Simulation summary

With DFT (PBEsol), we obtain for rhombohedral Pb2SnTiO6 [R3m, #160] a V/N of 13.0 Å3/atom.
With DFT (PBEsol), we obtain for C15 CaPd2 [Fd-3m] a V/N of 18.3 Å3/atom.
Calculations on C10H6S2 [P-1] with PET-OMAD-S+D3(BJ) (machine-learned potential) yield a V/N of 10.5 Å3/atom. In experiments on it, the volume is 11.80 Å³/atom (298 K, diffraction).
With WC, we obtain for orthorhombic Pb2ZrSnO6 [Pmm2, #25] (-1% biaxial strain in the (001) plane) a V/N of 14.1 Å3/atom.
With r2SCAN+D3(BJ), we obtain for monoclinic C4H4I2HgN2 [C2/c, #15] a V/N of 16.8 Å3/atom.
With HSE06+D3, we obtain for triclinic C3H7NO2 [P-1, #2] a V/N of 9.0 Å3/atom. Measurements on it find a volume of 9.91 Å³/atom (diffraction).
Calculations on cubic Ti5Ru3 [Im-3m, #229] with WC yield a V/N of 14.6 Å3/atom.
Calculations on Sc2TiZnN [P4/mmm] (-3% uniaxial strain along [001]) with PET-OMat-S (machine-learned potential) yield a V/N of 15.7 Å3/atom.
With HSE06+D3, we obtain for triclinic C6H12N2O8 [P-1, #2] a V/N of 8.8 Å3/atom. Experiment gives C6H12N2O8 (P-1) a volume of 8.99 Å³/atom (120 K, diffraction).
With r2SCAN meta-GGA, we obtain for rock-salt SnS [Fm-3m] (at 1.5 GPa) a V/N of 23.9 Å3/atom. As measured, SnS (Fm-3m) at ambient pressure has a volume of 24.39 Å³/atom (diffraction).
Calculations on CrAl2 [Pnma] (spins ferromagnetic) with r2SCAN meta-GGA yield a V/N of 14.1 Å3/atom.
With r2SCAN meta-GGA, we obtain for trigonal Pt4Cu3AgPb8 [P-3m1, #164] a V/N of 22.3 Å3/atom.
With rev-vdW-DF2, we obtain for trigonal Mo4SnS6Se4 [P3m1, #156] (at 0.5 GPa) a V/N of 19.4 Å3/atom.
With rev-vdW-DF2, we obtain for orthorhombic YSeCl [Pmmn, #59] a V/N of 28.5 Å3/atom.
With MACE-MPA-0 (machine-learned potential), we obtain for tetragonal Zr5NiZn4 [P4/mmm, #123] (+1.6% biaxial strain in the (001) plane) a V/N of 18.3 Å3/atom.
Calculations on V5CuFe4 [P4/mmm] with DFT (PBEsol) yield a V/N of 11.6 Å3/atom.
Calculations on tetragonal Ni4Cu3 [I4/mmm, #139] (+1.5% biaxial strain in the (001) plane) with MACE-MPA-0 (machine-learned potential) yield a V/N of 11.5 Å3/atom.
Calculations on orthorhombic Ni2Co5Cu [Cmmm, #65] with r2SCAN meta-GGA yield a V/N of 10.8 Å3/atom.
With Stillinger-Weber (force field), we obtain for trigonal Cd4S2SeTe [P3m1, #156] (-1% uniaxial strain along [0001]) a V/N of 27.5 Å3/atom.
Calculations on tetragonal ordered Ta0.75Nb0.25Ru [I4/mmm, #139] (-0.8% uniaxial strain along [110]) with PET-MAD-S 1.6 (machine-learned potential) yield a V/N of 15.8 Å3/atom.
With r2SCAN meta-GGA, we obtain for orthorhombic ScPt2Ge [Cmcm, #63] a V/N of 16.6 Å3/atom.
With DFT (PBEsol), we obtain for orthorhombic Au2MgGeS4 [Pmn21, #31] a V/N of 21.5 Å3/atom.
With r2SCAN meta-GGA, we obtain for rhombohedral Sc3Ag3VSe8 [R-3m, #166] a V/N of 22.7 Å3/atom.
Calculations on PbCd4Te5 [R3m] with PET-OMat-S (machine-learned potential) yield a V/N of 38.6 Å3/atom.